DFT results

| compound | space group | case | method | remark | calculated band gap [eV] | experiment |
|---|---|---|---|---|---|---|
| Na₄LiF₅ | I4/mmm, tetragonal | (001) biaxial strain, ε = -2% | PBE | - | 6.32 | - |
| hexagonal WO₃ | P6/mmm, hexagonal | at p = 1.5 GPa | HSE06 | - | 1.72 | WO3 (hexagonal, P6/mmm): band gap = 2.74 eV (nanostructure, UV-vis diffuse reflectance) |
| CrOBr | - | sheet, under an in-plane biaxial strain of +1.5% | r2SCAN | - | 1.28 | - |
| Li₂ZrSeO₆ | R3, rhombohedral | - | HSE06@PBE | - | 4.07 | - |
| SnSi₅C₆ | P3m1, trigonal | under uniaxial strain of +1.6% in the [0001] direction | PBE | - | 0.72 | - |
| InP | - | - | GW (G0W0@PBE) | - | 1.09 | band gap = 1.35 eV (sphalerite, at Γ) |
| wurtzite MgTe | P6₃mc, hexagonal | (0001) biaxial strain, ε = -1.2% | LDA | - | 2.23 | unstrained MgTe (β, wurtzite, P63mc): band gap = 3.49 eV (direct) |
| β-NiGa | - | fixed NiAl cell | r2SCAN | - | 0.00 | - |
| GaAl₃N₄ | P4̄3m, cubic | - | r2SCANh | - | 4.63 | GaAl3N4 (alloy, P63mc): band gap = 5.2 eV (film, doped, 295 K, photoluminescence) |
| w-BAs | - | - | HSE06@PBE | - | 1.78 | BAs (zincblende, F-43m): band gap = 1.82 eV |
| SiGe | P6₃mc, hexagonal | (0001) biaxial strain, ε = -3% | PBEsol | doubtful: the gap is so narrow that the bands may be crossed or inverted | 0.02 | Si0.5Ge0.5 (alloy, amorphous): optical gap = 1.45 eV (film, hydrogenated a-Si,Ge:H, about 50 at.% Ge, glow discharge, Tauc plot) |
| CsPbFBr₂ | P4/mmm, tetragonal | uniaxial ε_[110] = -2.25%, ε_⊥ = 0 | PBE0@PBE | - | 2.87 | - |
| K₂SrH₂Br₂ | P4/mmm, tetragonal | - | PBE+D3 | - | 2.96 | - |
| Mo₂S₃Se | P6̄m2, hexagonal | P6̄m2 ordering, 15% unlike pairs | PBE+D3(BJ) | - | 0.75 | Mo2S3Se (alloy, P63/mmc): optical gap = 1.79 eV (1 layer, photoluminescence) |
| FeCo | C2/m, monoclinic | fixed RuCo cell | PBEsol | - | 0.00 | unstrained FeCo (phase not stated): band gap = 0 eV (metallic, no gap) |
| ThCr2Si2-type SrPd₂Sb₂ | - | - | PBE | - | 0.00 | band gap = 0 eV (ThCr2Si2 type, a metal, no gap) |